First-principles data

Task: estimate the DFT-r2SCAN result for MgGe2 (P6/mmm, No. 191).
Answer: electronic density of states near the Fermi level (within about 0.2 eV) 0.377 states/eV per atom, avg. Fermi velocity v_F 11.84 10⁵ m/s and E − E(R-3m) 199.6 meV per atom

Q: What does DFT-r2SCAN give for spinel CoFe2O4 (Fd-3m)?
A: The cell length a is 8.418 Å, the mass density is 5.225 g/cm3 and the mean NN distance is 1.958 Å.
In the lab, it shows a = 8.381 Å (powder X-ray diffraction) and a density of 5.29 g/cm³ (spinel, X-ray density).

Q: What does DFT-PBEsol give for KTlMnSnI6 (R3, No. 146) (same cell size and shape as TlAgMnSnI6)?
A: The net spin moment is 0.50 μB per atom.

Task: estimate the PET-OMat-S (machine-learned potential) result for CsKZn2As2 (P-3m1, No. 164).
Answer: C44 12.07 GPa, Hill-averaged Poisson ratio 0.204, v_L (polycrystal) 3.585 km/s, isotropic aggregate V_S 2.186 km/s and θ_D from elastic constants 232.2 K